AuBiS2 (space group P-6m2) by DFT-PBEsol -> me* 0.40 m₀
SiSbI (space group P3m1) by r2SCAN+rVV10 -> theoretical band gap 0.00 eV
SiGe (space group P6_3/mmc), -2.4% uniaxial strain along [11-20] by PET-OMat-S (machine-learned potential) -> lowest Γ-point phonon frequency excluding acoustic modes (imaginary reported as negative) 63.44 1/cm
MgZnO2 (space group R3m) by WC (remark: doubtful: it includes the strain energy of another functional's geometry) -> E_f -2.06 eV atom⁻¹
LiBiZrTiO6 (space group Cm) by MACE-MPA-0 (machine-learned potential) -> lowest Γ-point phonon frequency excluding acoustic modes (imaginary reported as negative) 57.75 1/cm
Pb7SiC8 (space group P3m1) by rev-vdW-DF2 -> volume per atom 17.5 A^3/atom
barium aluminum tantalate (space group P4/mmm) by MACE-MPA-0 (machine-learned potential) -> bulk modulus B0 148 GPa
YAlO3 (space group R32), +2.4% uniaxial strain along [1-100] by DFT-PBEsol -> me* 0.47 m₀
Sc2GaAlO6 (space group R3), +0.75% shear strain between [0001] and [1-100] by DFT-PBE (remark: doubtful) -> me* 2.32 m₀
ScInGa2O6 (space group P-3m1), +2% biaxial strain in the (0001) plane, other dimensions held by DFT-PBEsol -> E_strain 10.91 meV per atom, mean biaxial stress (tension positive) 7.813 GPa
HfZr2TiN4 (space group Pmm2), -1.5% uniaxial strain along [100] by DFT-PBE -> volume per atom 11.4 A^3/atom
Ti3NbSi2Ge2 (space group Pmmm), at 16 GPa by SCAN -> mean density of states in a window of roughly ±0.2 eV centred on EF 0.512 states/eV per atom
gallium(II) telluride, isolated sheet, +1.5% biaxial strain in its plane by DFT-r2SCAN -> ionization potential (IP) 5.47 eV
Cs2PtCl6 (space group Fm-3m), -0.75% uniaxial strain along [001] by DFT-PBE -> lowest Γ-point phonon frequency excluding acoustic modes (imaginary reported as negative) 42.14 1/cm, orientationally averaged electronic relative permittivity εr,∞ 2.928, isotropically averaged refractive index n(λ → ∞) 1.711, birefringence Δn (ne − no) 0.000; vs measured: Cs2PtCl6 (Fm-3m): refractive index = 1.757 (on a powder)
SnTe2O6 (space group Pa-3) by mBJ -> me* 0.66 m₀
SrBrI (space group P3m1) by rev-vdW-DF2 -> volume per atom 40.6 A^3/atom